First-principles data

formula & space group & case & theory & remark & result & lab value \\
\hline
LaAcAl$_2$O$_6$ & Fm$\bar{3}$m & - & r²SCAN & - & G 139 GPa; elastic modulus (E) 341 GPa & - \\
Rb$_3$Au$_3$Zn$_4$ & P$\bar{3}$m1 & (01$\bar{1}$3) surface & r²SCAN & - & surface formation energy 0.48 J/m^2 & - \\
zinc-blende CdS & F-43m & - & r²SCAN+rVV10 & - & formation energy from the elements -0.78 eV/atom & formation enthalpy -147.6 kJ/mol (powder, 298 K, oxide melt drop solution calorimetry) \\
Sb$_2$Se$_3$ (diantimony triselenide) & P2$_1$/m & temperature: 600, bands: hse06, carriers: electrons, doping: 19 & perturbation theory (r²SCAN) & - & AMSET input high-frequency relative permittivity 18.5 & - \\
Gd$_6$WO$_{12}$ & R$\bar{3}$ & - & HSE & - & computed minimum vertical gap between the valence and conduction bands 4.46 eV; computed fundamental gap including spin–orbit effects 4.27 eV & - \\
LiMnFeSiN$_4$ & I$\bar{4}$ & - & r²SCAN & - & V/N 10.3 Å³/atom & - \\
K2ZnGeS4 & C2/c & (100) surface & r²SCAN & - & surface formation energy 0.13 J/m^2 & - \\
Mg$_2$SiO$_4$ (dimagnesium silicate) & P$\bar{3}$m1 & (11$\bar{2}$0) surface & r²SCAN & - & surface formation energy 1.62 J/m^2 & - \\
CsNaY3(O2)F9 & Ama2 & - & r²SCAN+rVV10 & - & ρ 4.18 g/cm^3; energy above the convex hull of competing phases 57 meV/atom; cohesive energy 5.56 eV/atom & - \\
Os$_5$Al$_3$ & P4/mmm & (102) surface & r²SCAN & - & surface formation energy 2.57 J/m^2 & - \\
Ru$_3$V$_2$O$_{10}$ & P4$_2$/mnm & double counting: fixed, bands: r2scan, kelvin: 600 & r²SCAN+DMFT at 600 K with a fixed double counting & - & relative change in resistivity for a tenfold reduction in the assumed scattering rate 53 % & - \\
TiTc$_2$Te & Fm$\bar{3}$m & - & r²SCAN & - & computed energy gap 0.00 eV & - \\
LiCuBe6Al & I41md & - & r²SCAN & - & G 117 GPa; elastic modulus (E) 259 GPa & - \\
ErLuTe$_2$ & R$\bar{3}$m & - & GGA-PBEsol & - & ρ 9.28 g/cm^3; energy above the convex hull of competing phases 41 meV/atom; DOS at the Fermi level 0.56 per eV per atom & - \\
Ca$_3$Y$_2$As$_3$ & P6$_3$/mcm & - & r²SCAN, for the best-conducting or the mean polarisation & above a zero of ε1 at 1.23 eV that is too damped to count & lowest plasmon energy for the electric field along the most conductive direction or averaged over directions 9.35 eV & - \\
CoRu$_3$Sb$_9$Te$_3$ & R$\bar{3}$ & (11$\bar{2}$0) surface, spin-restricted & r²SCAN & may be polar & surface formation energy 0.95 J/m^2 & - \\